formula  space group  lab value  method  bulk modulus [GPa]
Mn3Pd4In  Pmma  -  r²SCAN  133
HfMnAs  Pnma  -  r²SCAN  134
Ti2V5Al  P4/mmm  -  r²SCAN  132
Nb2N3  Pnma  bulk modulus = 300 GPa (compression in a diamond anvil cell)  r²SCAN  327
Mn2Hf3MoN3  P4/nmm  -  r²SCAN  206
YPaFe4  F-43m  -  r²SCAN  104
Cs2InBi  I41cd  -  r²SCAN+rVV10  12
MnB2O4  Pbcn  -  r²SCAN+U+rVV10  84
petzite Ag3AuTe2  -  bulk modulus = 52 GPa (cubic petzite, powder, high-pressure XRD)  r²SCAN+rVV10  53
Mn3Al2C  P4132  -  GGA-PBEsol  206
T2-MgAl2C2  -  -  r²SCAN  144
Fe2CuAl3  P4/mmm  -  GGA-PBEsol  171
Cu2FeSc2O6  P2/m  -  r²SCAN+U  167
MnSn2O6  P42/mnm  -  r²SCAN+U  216
Sr2Os2O7  Fd-3m  -  r²SCAN  175
Cs5CI4  P-1  -  r²SCAN  11
LiCuMn3Se4  P3m1  -  r²SCAN  44
beta-manganese dioxide  P42/mnm  bulk modulus = 260 GPa (pyrolusite, isothermal)  r²SCAN  256
vanadium(V) oxide (V2O5)  P21/m  V2O5 (Pmmn): bulk modulus = 50 GPa  r²SCAN+rVV10  66
Pt3HgCd2  Cmcm  -  r²SCAN  160
NdMn2Si2  I4/mmm  -  r²SCAN  91
Ca2La2NiTi2N6  I4/mmm  -  r²SCAN  132
potassium aluminum hydride (KAlH4)  Pnma  -  r²SCAN  13
WCoB  Pnma  -  r²SCAN  357
Mn2ThO6  P-31m  -  r²SCAN+U  197
germanium disulfide (GeS2)  P3121  GeS2 (amorphous): bulk modulus = 13.5 GPa  r²SCAN  31
aluminium sulfide (Al2S3)  Cc  -  r²SCAN  36
HfMnSi  Pnma  -  r²SCAN  138
Hf3C2N  P-3m1  -  r²SCAN  256
Cr3Zn  Pm-3n  -  r²SCAN  92
Fe2O(AsO4)  P21/c  -  r²SCAN+U  90
NdY2ZrCr6Mn2Al6C6  Cm  -  r²SCAN  123